Crystal, Symmetry, Case, Method, Remark, WF [eV], experimental value
Sc2Ge(101) surface, "P4/nmm, tetragonal", 10.6 Å thick, v2-sregTM, -, 2.69, -
CaPd4P2, P42/mnm, "(001) surface, 7.4 Å film", rev-vdW-DF2, -, 4.45, -
CuIn5(100) surface, "I4/mcm, tetragonal", 3.5 Å thick, PBEsol, -, 4.07, -
La6Ag2Zn(11-20) surface, "P-3m1, trigonal", 10.9 Å thick, r²SCAN, -, 2.89, -
Ti3Zn2Ga(110) surface, "P4/mmm, tetragonal", 4.0 Å thick, r2SCAN+D3(BJ)+SOC, -, 3.82, -
IrNi5(10-10) surface, "P-62m, hexagonal", 11.3 Å thick, HSE03, doubtful, 3.95, -
Ca2PdAu, -, "slab model of the (110) surface, roughly 10 Å in thickness, outermost Ca sites occupied by Sc", HSE12, -, 3.41, -
ThIrBi, -, "(110) film, about 7 Å thick, with Y for the outermost Th", PBEsol, -, 3.72, -
LuCuAl(10-10) surface, "P-62m, hexagonal", 12.1 Å thick, PBEsol, -, 3.46, -
BaZn2(110) surface, "Imma, orthorhombic", 8.4 Å thick, AM05, -, 1.29, -
TaMo2C(11-20) surface, "P63/mmc, hexagonal", 6.0 Å thick, HSE06, "doubtful: the cells may differ in a second way, such as a distortion that only some of them made, so their differences needn't come from the stated change", 3.64, -
Y3ZnGa2, -, "slab model of the (110) surface, around 10 Å in thickness", PBEsol, -, 3.59, -
IrPd2Zn5, I4/mmm, "(100) surface, 9.7 Å film", SCAN+rVV10, -, 4.80, -
Ba4Sr3Ca2(010) surface, "C2/m, monoclinic", 13.3 Å thick, vdW-DF3-opt2, -, 2.70, -
YbPtGe(010) surface, "Pnma, orthorhombic", 8.7 Å thick, HSE06, -, 3.88, -
YNiZn3(001) surface, "P21/m, monoclinic", 13.0 Å thick, PBEsol, -, 3.46, -
ScRh2Si2(100) surface, "I4/mmm, tetragonal", 5.9 Å thick, MGGAC, -, 4.56, -
Pt3TeS4Se, -, "substitutional P impurity at the S site (site 1 of 2) in a sheet, 1 out of 16", LDA, doubtful, 5.23, -
BaIr2Sn2(100) surface, "P4/nmm, tetragonal", 9.1 Å thick, optB88-vdW, -, 3.71, -
Ti2NiAl3, -, "slab model of the (10-10) surface, slab thickness of about 9 Å, indexed in the ordered cell, Al atoms nearest the surface replaced with Cu", PBEsol, -, 3.99, -
RhPtNi2(100) surface, "I-4m2, tetragonal", 3.6 Å thick, r²SCAN, -, 5.05, -
CaF2-type FeSi2(110) surface, -, 5.7 Å thick, r²SCAN, -, 4.84, "FeSi2 (Cmce): work function = 4.7 eV (film, ultraviolet photoelectron spectroscopy)"
Au8AgZn6, R-3, "(10-11) surface, 11.9 Å film", r²SCAN, "doubtful: the cells may differ in a second way, such as a distortion that only some of them made, so their differences needn't come from the stated change", 4.41, -
CaZnIn4, -, "slab model of the (110) surface, slab thickness of about 13 Å, indexed in the ordered cell, Ca atoms nearest the surface replaced with Mg", HISS, -, 4.10, -
Mn2Co3Si, Cmmm, "(010) surface, 6.0 Å film", HSE06, doubtful, 4.49, -
LaRhP(110) surface, "I41md, tetragonal", 4.3 Å thick, HSE06, -, 2.88, -
Mn3Sn, -, "slab model of the (10-10) surface, roughly 9 Å in thickness, outermost Sn sites occupied by Pb", PBEsol, doubtful, 4.27, -
Zr3Fe2Au, -, "slab model of the (101) surface, slab thickness of about 9 Å, indexed in the ordered cell, Fe atoms nearest the surface replaced with Co", r²SCAN, doubtful, 3.87, -
LaRhIn2, Cmcm, "(001) surface, 15.8 Å film", PBEsol, -, 3.98, -
Cu2RhSe4(001) surface, "P2/m, monoclinic", 5.7 Å thick, PBEsol, -, 5.10, -
AuAl(001) surface, "P4/nmm, tetragonal", 15.8 Å thick, HSE06, -, 4.21, -
hcp Sn(11-20) surface, -, 8.4 Å thick, HSE06, -, 4.02, "Sn (phase not stated): work function = 4.42 eV (polycrystal, not well substantiated, contact potential difference)"